{"formula": "tetragonal SrAu2CuSn", "sg": "I-4m2", "xc": "r2SCAN+SOC", "formation energy from the elements [eV atom⁻¹]": -0.47}
{"formula": "MnAsS4", "sg": "C2/m", "xc": "HSE06", "remark": "doubtful: it includes the strain energy of another functional's geometry", "formation energy from the elements [eV atom⁻¹]": -0.24}
{"formula": "tetragonal CoPt", "sg": "P4/nmm", "xc": "SevenNet-0 (machine-learned potential)", "formation energy from the elements [eV atom⁻¹]": 0.04, "experimental value": "CoPt (P4/mmm): formation enthalpy = -26.8 kJ/mol (ordered)"}
{"formula": "monoclinic Ba4Tl3InBi3As", "sg": "Cm", "xc": "LDA", "remark": "doubtful: it includes the strain energy of another functional's geometry", "formation energy from the elements [eV atom⁻¹]": -0.65}
{"formula": "monoclinic Sr2Ni2In3Sn3", "sg": "C2", "xc": "PBEsol", "formation energy from the elements [eV atom⁻¹]": -0.43}
{"formula": "hexagonal MgPd2Zn3", "sg": "P6/mmm", "xc": "HSE06", "formation energy from the elements [eV atom⁻¹]": -0.54}
{"formula": "BaPtZn2Ge", "sg": "I4mm", "xc": "PBEsol", "formation energy from the elements [eV atom⁻¹]": -0.53}
{"formula": "tetragonal MnNiSe2", "sg": "P-4m2", "xc": "SCAN+rVV10", "remark": "doubtful: it relaxed to a cell whose proportions differ from the given one's by over 8%", "formation energy from the elements [eV atom⁻¹]": -0.47}
{"formula": "Bi3SbS4O4", "sg": "Amm2", "xc": "SOGGA", "formation energy from the elements [eV atom⁻¹]": -0.86}
{"formula": "tetragonal MgCdS2", "sg": "P4/mmm", "xc": "HSE06", "formation energy from the elements [eV atom⁻¹]": -1.09}
{"formula": "monoclinic strontium orthoplumbate (Sr2PbO4)", "sg": "P21/m", "xc": "MACE-MPA-0 (machine-learned potential)", "formation energy from the elements [eV atom⁻¹]": -2.04, "experimental value": "Sr2PbO4 (Pbam): formation enthalpy = -1565 kJ/mol (powder, 298.15 K, isoperibol solution calorimetry in 6M HCl)"}
{"formula": "orthorhombic Hf3MoC4", "sg": "Pmmm", "xc": "HSE06", "remark": "doubtful: it includes the strain energy of another functional's geometry", "formation energy from the elements [eV atom⁻¹]": -0.74}
{"formula": "tetragonal Ta2Ag", "sg": "P4/nmm", "xc": "HSE06", "formation energy from the elements [eV atom⁻¹]": 0.13}
{"formula": "LaScO3", "sg": "P63/mmc", "xc": "GAM", "remark": "doubtful: it includes the strain energy of another functional's geometry", "formation energy from the elements [eV atom⁻¹]": -3.07}
{"formula": "Al5PAsSb3", "sg": "R3m", "xc": "PBEsol", "formation energy from the elements [eV atom⁻¹]": -0.22}
{"formula": "cubic Hf2MoCu", "sg": "Fm-3m", "xc": "r²SCAN", "formation energy from the elements [eV atom⁻¹]": -0.11}
{"formula": "rhombohedral HfZrTiN2", "sg": "R3m", "xc": "PET-OMAD-S (machine-learned potential)", "formation energy from the elements [eV atom⁻¹]": -1.63}
{"formula": "cubic barium hexafluoropalladate(IV) (BaPdF6)", "sg": "Fm-3m", "xc": "PBEsol", "formation energy from the elements [eV atom⁻¹]": -2.34}
{"formula": "tetragonal CaPd2Zn2", "sg": "I4/mmm", "xc": "HSE06", "formation energy from the elements [eV atom⁻¹]": -0.63}
{"formula": "tetragonal NbRh2Cu", "sg": "P4/mmm", "xc": "LDA", "formation energy from the elements [eV atom⁻¹]": -0.39}
{"formula": "LaAl2C2", "sg": "P-3m1", "xc": "r²SCAN", "formation energy from the elements [eV atom⁻¹]": -0.40}
{"formula": "tetragonal ScRh2Pt", "sg": "P4/mmm", "xc": "PET-OMat-S (machine-learned potential)", "formation energy from the elements [eV atom⁻¹]": -0.77}
{"formula": "tetragonal Ti2LiSb3", "sg": "P-4m2", "xc": "r²SCAN", "formation energy from the elements [eV atom⁻¹]": -0.43}
{"formula": "rhombohedral CGa4Cl6O", "sg": "R3m", "xc": "LDA", "remark": "doubtful: it includes the strain energy of another functional's geometry", "formation energy from the elements [eV atom⁻¹]": -0.84}